Simulation summary

InAlN2 (#156), 15 GPa by PBE+D3(BJ) → calculated band gap 1.14 eV [observed: Al0.5In0.5N (alloy, wurtzite, P63mc): optical gap 2.56 eV (film, sputtered on sapphire, degenerate n-type 10^20-10^21 cm-3, Burstein-Moss shifted)]
AlPb2NbO6 (#25), lattice parameters set to ScPb2NbO6 values by LDA (remark: doubtful) → mean electron effective mass 1.28 electron masses
SnGe2N4 (#160) by LDA (remark: doubtful) → hole mass (harmonic mean over directions) 0.867 m_e
MoCo3 (#221), lattice parameters set to TaCo3 values by PBE → net magnetic moment 0.20 μB per atom
TiNbCN (R3m) by PBE → density of states within about 0.2 eV of the Fermi level 0.339 states/eV per atom, mean Fermi velocity 6.361 10⁵ m/s
La4HfZr2O12 (R-3), -1% uniaxial strain along [11-20] by PBEsol → hole mass (harmonic mean over directions) 1.103 m_e, energy relative to the unstrained cell 0.989 meV/atom, uniaxial stress, positive in tension -2.231 GPa
Cd8S4Se3Te (#156) by MACE-MPA-0 (machine-learned potential) → formation energy -0.60 eV per atom
Cu2AlGaO4 (#164) by PBE+U → volume 10.9 Å³ per atom
ScPtSb (#216), lattice parameters set to ScNiSb values by PBE → lowest optical phonon at the zone centre (negative if imaginary) 193.7 cm⁻¹
Al4PAs2Sb (#25), under uniaxial strain of -0.5% in the [001] direction by GFN1-xTB (tight binding) → energy relative to the unstrained cell 0.085 meV/atom, uniaxial stress, positive in tension -0.248 GPa
MnVS2Se2 (#187) by PBE+D3(BJ) (remark: not the ground state) → volume 17.3 Å³ per atom
WMo (#65), +1% isotropic strain within the (100) plane by PET-OMat-S (machine-learned potential) → volume 16.2 Å³ per atom
CuGaSSe (#9) by PBEsol → formation energy -0.54 eV per atom
Al2PAs (#156), shear strain of +3.6% between the [1-100] and [0001] directions by PBEsol → calculated smallest direct gap 1.843 eV
rock salt ScS (#225), +2% isotropic strain within the (001) plane by MACE-MPA-0 (machine-learned potential) → energy relative to the unstrained cell 11.14 meV/atom, mean in-plane stress, positive in tension 4.675 GPa
IrIn2 (#70), +0.8% isotropic strain within the (010) plane by PBE → lattice constant a 5.452 Å, lattice constant b 9.885 Å, lattice constant c 18.43 Å, density 11.28 g/cm³, mean distance to the nearest neighbour 2.777 Å, shortest distance from Ir to its first shell of neighbours 2.739 Å
CdB2ZrO6 (R-3), +1% biaxial strain in the (0001) plane by r²SCAN+rVV10 → calculated smallest direct gap 4.804 eV
LiAg7 (#225), under uniaxial strain of -1.6% in the [110] direction by LDA → density 10.09 g/cm³, mean distance to the nearest neighbour 2.769 Å, shortest distance from Ag to its first shell of neighbours 2.769 Å, longest distance from Ag to its first shell of neighbours 2.820 Å, mean transverse strain 0.549 %
Cd2SnGeO6 (#146), -1% isotropic strain within the (0001) plane by PBE → mean electron effective mass 0.15 electron masses
LaScTa2O8 (#8), +2% isotropic strain within the (001) plane by PBEsol → volume 13.7 Å³ per atom
Pb5S3Se2 (#166), +1.5% isotropic strain within the (0001) plane by PET-OMAD-S (machine-learned potential) → volume 27.1 Å³ per atom
HgZnTe2 (#160) by PBE+D3(BJ)+U → volume 31.4 Å³ per atom
Zn3S2Se (P3m1), P3m1 order with 17% unlike pairs by r²SCAN+D3(BJ) (remark: doubtful: it includes the strain energy of another functional's geometry) → energy relative to the P3m1 order with 33% unlike pairs -0.132 meV/atom
ZrSiS (#129), +2.4% isotropic strain within the (001) plane by r²SCAN (remark: without LO-TO splitting) → highest zone-center phonon frequency 345 cm⁻¹ [observed: unstrained ZrSiS (tetragonal PbFCl-type, P4/nmm): highest zone-centre phonon 347 cm⁻¹ (single crystal, 300 K, Raman spectroscopy)]
Mn2FePtZn4 (#47), under uniaxial strain of +1% in the [100] direction by PET-OMat-S (machine-learned potential) → energy relative to the unstrained cell 0.612 meV/atom, uniaxial stress, positive in tension 1.386 GPa
V2SeS (Pmmn), +0.8% biaxial strain in the (010) plane by PBEsol → volume 14.2 Å³ per atom
face-centered cubic Pd by PBE → bulk modulus 170 GPa [observed: bulk modulus 195 GPa (corrected for zero-point effects)]
GeSi2 (I-4m2), -2% uniaxial strain along [001] by PBE (remark: without LO-TO splitting) → highest zone-center phonon frequency 474 cm⁻¹
MnCo (P4/mmm) by PBEsol → volume 10.1 Å³ per atom
Li2PtCd (#216) by r²SCAN → elastic constant C44 36.10 GPa, Poisson's ratio (Hill average) 0.410
ScPb2NbO6 (P4/mmm) by PBE (remark: doubtful: it includes the strain energy of another functional's geometry) → formation energy -2.25 eV per atom
LiInO2 (P-6m2) by PBE → calculated smallest direct gap 0.837 eV